DFT results

With DFT-r2SCAN, we obtain for Sr₅Ga₅Si in #187 a bulk modulus of 41 GPa.
Calculations on Sr(NH₃)₂Br₂ in #12 with r²SCAN+rVV10 yield a mean Bader charge (Sr) of 1.61 e, a mean Bader charge (N) of -1.22 e, a mean Bader charge (H) of 0.40 e and a mean Bader charge (Br) of -0.79 e.
Calculations on ZrTaN in P4/nmm with DFT-r2SCAN yield a shear modulus of 108 GPa, a Young's modulus of 279 GPa, a Poisson ratio of 0.29, a density of 11 g/cm³, a hydrostatic bulk modulus of 223 GPa and a universal anisotropy index of 0.22.
Calculations on ScCo4Pd in F-43m with DFT-r2SCAN (remark: metallic, and in good metals electrons carry most of the heat) yield a bulk over shear modulus of 2.44, a longitudinal sound speed of 5.61 km/s, a transverse sound speed of 2.89 km/s, a mean sound speed of 3.23 km/s, a Debye temperature of 409 K and a minimum lattice thermal conductivity of 1.1 W/(m K).
With DFT-r2SCAN, we obtain for HfZr₃Sb₄ in #146 an elastic constant (C11) of 190 GPa, an elastic constant (C12) of 69.2 GPa, an elastic constant (C13) of 76.8 GPa, an elastic constant (C33) of 182 GPa, an elastic constant (C44) of 70.0 GPa and an elastic constant (C14) of 13.8 GPa.
Calculations on VRhAs in #189 with DFT-r2SCAN yield a formation energy of -0.59 eV/atom.
With DFT-r2SCAN, we obtain for YScIn₂ in #123 a states at the Fermi level of 0.60 per eV per atom.
With r²SCAN+rVV10, we obtain for Rb2GeBr5Cl in I4mm a hole mass (in the ab plane) of 0.87 m_e and a hole mass (along c) of 25 m_e.
With DFT-r2SCAN, we obtain for Y4Zn3In in R-3m a shear modulus of 37.5 GPa, a Young's modulus of 94.1 GPa, a Poisson ratio of 0.26, a density of 5.84 g/cm³, a hydrostatic bulk modulus of 64.3 GPa and a universal anisotropy index of 0.76.
With DFT-r2SCAN, we obtain for YNiSn in Pnma an elastic constant (C11) of 156 GPa, an elastic constant (C12) of 45.3 GPa, an elastic constant (C13) of 63.3 GPa, an elastic constant (C22) of 162 GPa, an elastic constant (C23) of 96.8 GPa and an elastic constant (C33) of 152 GPa.
Calculations on CsNa₃Li₁₂Ge₄O₁₆ in #87 with DFT-HSE06 yield a calculated band gap of 5.78 eV.
With r²SCAN+U, we obtain for CuCo(SO₄)₂ in #14 a quadrupole coupling size (Co) of 94.0 MHz, a highest NQR line (Co) of 20.1 MHz, a field gradient Vzz (S) of -1.81 ×10²¹ V/m², a field gradient's asymmetry (S) of 0.68, a quadrupole coupling size (S) of 3.03 MHz and a highest NQR line (S) of 1.63 MHz.
Calculations on SrEuAu₂P₂ in #164 with DFT-r2SCAN yield a nearest neighbours (Au–P) of 2.49 Å, a nearest neighbours (Eu–Au) of 3.22 Å and a nearest neighbours (Sr–P) of 3.29 Å.
Calculations on TaV5C3 in C2/m with DFT-r2SCAN yield a mean interband ε2 from 800 to 2500 nm of 36.
With DFT-r2SCAN, we obtain for Hf₃Ni₂IrGa₃ in #189 a plasma frequency of 2.94 eV, a rms Fermi velocity of 3.38 ×10⁵ m/s, a resistivity times mean free path of 21.2 ×10⁻¹⁶ Ω m², a lowest plasma frequency of 1.41 eV, a highest plasma frequency of 4.69 eV and a resistivity times mean free path along best axis of 8.90 ×10⁻¹⁶ Ω m².
With DFT-r2SCAN, we obtain for monoclinic KYW₂O₈ an electrons per atom (filled shells, K 3p) of 6.0, a band centre from the valence band top (filled shells, K 3p) of -10.93 eV, an electrons per atom (filled shells, Y 4d) of 1.1, a band centre from the valence band top (filled shells, Y 4d) of -2.60 eV, an electrons per atom (filled shells, W 5d) of 3.1 and a band centre from the valence band top (filled shells, W 5d) of -3.76 eV.
With DFT-r2SCAN, we obtain for TiAsS in #71 a field gradient Vzz (Ti) of 2.06 ×10²¹ V/m², a field gradient's asymmetry (Ti) of 0.48, a quadrupole coupling size (Ti) of 12.3 MHz, a highest NQR line (Ti) of 2.57 MHz, a field gradient Vzz (As) of 16.7 ×10²¹ V/m² and a field gradient's asymmetry (As) of 0.47.
With r²SCAN shifted to the HSE06 gap, we obtain for K3Na3HgF8 in R-3m an onset of direct absorption at 1 per μm of 6.28 eV, a calculated onset above band gap of 1.15 eV, an onset of direct absorption at 10 per μm of 6.80 eV, a direct absorption at 589 nm of 0.00 per μm and an efficiency of an ideal solar cell 0.5 μm thick by direct absorption of 0.0 %.
With r²SCAN+rVV10, we obtain for Cs₃PbCd₂Cl₉ in #164 a volume of 30.6 Å³/atom.
Calculations on Fe₂Pd₈Al in #12 with DFT-r2SCAN yield a states at the Fermi level of 0.50 per eV per atom.
With DFT-r2SCAN, we obtain for MgHf₄Zr₅ in #123 a density of 8.64 g/cm³.
Calculations on Ca₃Au₂Zn in #123 with DFT-r2SCAN yield a permittivity at 633 nm (ε1) of -6.6 and a permittivity at 633 nm (ε2) of 3.6.
Calculations on CsZnF₄ in #15 with DFT-r2SCAN yield a volume of 16.3 Å³/atom.
With r²SCAN+U+rVV10, we obtain for TlMoH₂Cl₈ in #2 a sizes of spin moments (with spin-orbit coupling, Mo) of 0.77 μB and a net spin moment (with spin-orbit coupling) of 1.00 μB per formula unit.
Calculations on YTaNi₂Sn₂ in #31 with DFT-r2SCAN yield a mean Bader charge (Y) of 1.61 e, a mean Bader charge (Ta) of 1.22 e, a mean Bader charge (Ni) of -1.05 e and a mean Bader charge (Sn) of -0.37 e.
Calculations on KYPo₂ in #166 with r²SCAN+rVV10 yield a field gradient Vzz (Po) of -0.189 ×10²¹ V/m² and a field gradient's asymmetry (Po) of 0.00.
With DFT-r2SCAN, we obtain for Ba₂Au₃Sb in #69 a width of hyperbolic range of 0.05 eV and a mean interband ε2 from 800 to 2500 nm of 18.
Calculations on Ba₂CaPt in #52 with DFT-r2SCAN yield a quadrupole coupling size (Ca) of 3.52 MHz and a highest NQR line (Ca) of 0.753 MHz.
Calculations on CaY5In6 in Immm with DFT-r2SCAN yield an interband ε2 (3 eV) of 10 and an interband ε2 (5 eV) of 5.9.
With DFT-r2SCAN, we obtain for CaRh₃SnGe in #187 a states at the Fermi level of 0.39 per eV per atom.
Calculations on LaPtGe₃ in #107 with DFT-r2SCAN yield a mean Bader charge (La) of 1.62 e, a mean Bader charge (Pt) of -1.23 e and a mean Bader charge (Ge) of -0.13 e.
With DFT-r2SCAN, we obtain for olivine-type Mn2SiS4 in Pnma a volume of 19.7 Å³/atom. Experiment gives it a volume of 20.00 Å³/atom (diffraction).